We ran B3LYP+SOC on Cu2CdO4 [I41/amd, tetragonal] and found that its calculated electronic band gap is 2.65 eV.
When NbMoS3Se [P3m1] is calculated with LDA (VWN), the DOS within ~0.2 eV of EF is 0.487 states/eV per atom.
When Sr2TiRuO6 [I4/m, tetragonal] is calculated with HSE06, the net spin moment is 0.20 μB per atom.
When YScSe2 [R3m, rhombohedral] is calculated with HISS, the calculated electronic band gap is 0.00 eV.
We ran HSE06 on HfCo4Pt [F-43m, cubic] and found that its atomic volume is 13.6 A^3/atom.
We ran r²SCAN on LaLuNb2O8 [I-4] and found that its atomic volume is 13.0 A^3/atom.
We ran r²SCAN on PdRh3 [P-6m2, hexagonal] and found that its DOS within ~0.2 eV of EF is 1.748 states/eV per atom, its avg. Fermi velocity vF is 3.148 10⁵ m/s, its ħω_p (directional average) is 6.793 eV, its in-plane Drude plasma frequency is 6.753 eV, its Drude plasma energy ħω_p along the c axis is 6.871 eV and its (ρλ)_avg over directions is 4.627 10⁻¹⁶ Ω m².
We ran r²SCAN on Li2SiSe3 [Cc, monoclinic] (remark: doubtful) and found that its harmonic mean of the directional hole effective masses is 0.754 m_0.
When infinite-layer LaNiO2 (biaxial ε∥ = -1.6%, (001) plane) is calculated with PET-OMat-S (machine-learned potential) (remark: without LO-TO splitting), the maximum zone-center phonon frequency (no LO-TO splitting) is 578 cm⁻¹.
We ran HSE06+D3 on AsSeCl [P3m1, trigonal] (biaxial ε∥ = +1.5%, (0001) plane) and found that its strain along the (0001) plane normal is -0.875 %.
We ran PBEsol on Hg4ZnS3Se2 [R3m, rhombohedral] and found that its softest optical mode frequency at q = 0 (negative if unstable) is 17.81 cm⁻¹.
When Cd4SSe3 [R3m, rhombohedral] (biaxial ε∥ = -2%, (0001) plane) is calculated with HSE06, the strain along the (0001) plane normal is 1.690 %.
When PdNiO2 [R-3m] (+1% biaxial strain in the (0001) plane) is calculated with r2SCAN+SOC, the DOS within ~0.2 eV of EF is 0.602 states/eV per atom, the avg. Fermi velocity vF is 3.015 10⁵ m/s, the E(ε) − E(0) is 2.159 meV per atom and the mean in-plane stress (negative in compression) is 3.192 GPa.
We ran r2SCAN+SOC on TaRu5Si4 [P4/mmm, tetragonal] (at 8 GPa) and found that its calculated electronic band gap is 0.00 eV.
We ran r²SCAN on Cr6ZnSi [P4/mmm, tetragonal] (remark: doubtful) and found that its formation energy from the elements is -0.01 eV per atom.
We ran HSE06 on AlInSbBi [Pmm2, orthorhombic] (biaxial ε∥ = -2.4%, (010) plane) and found that its calculated Eg (direct) is 0.245 eV.
Measurements on unstrained TeO3 (R-3c) find a volume of 11.27 Å³/atom (diffraction). When TeO3 [R-3c] (+1.6% biaxial strain in the (10-10) plane) is calculated with rMS-RPBEl, the atomic volume is 12.5 A^3/atom.
When Al5AsSb4 [R3m, rhombohedral] (+3% [1-100] uniaxial strain) is calculated with HSE06, the softest optical mode frequency at q = 0 (negative if unstable) is 40.76 cm⁻¹.
We ran PET-OMAD-S (machine-learned potential) on Y3GaSe2 [Immm, orthorhombic] (biaxial ε∥ = +1%, (001) plane) and found that its atomic volume is 24.0 A^3/atom.
When CaGa3Al [I4mm] (at 2 GPa) is calculated with AM05, the DOS within ~0.2 eV of EF is 0.183 states/eV per atom.
We ran HSE06 on LiScRhSb [F-43m, cubic] and found that its me* is 0.41 m_0.
We ran r2SCAN+D4 on In2Bi2Te5 [P-3m1, trigonal] and found that its atomic volume is 32.8 A^3/atom.
When BaAu2SiTe3Se [P1, triclinic] (+0.8% [100] uniaxial strain) is calculated with HSE06 (remark: without LO-TO splitting), the maximum zone-center phonon frequency (no LO-TO splitting) is 397 cm⁻¹.
We ran PBEsol on W2SiGe [Cmmm, orthorhombic] and found that its DOS within ~0.2 eV of EF is 0.671 states/eV per atom and its avg. Fermi velocity vF is 6.548 10⁵ m/s.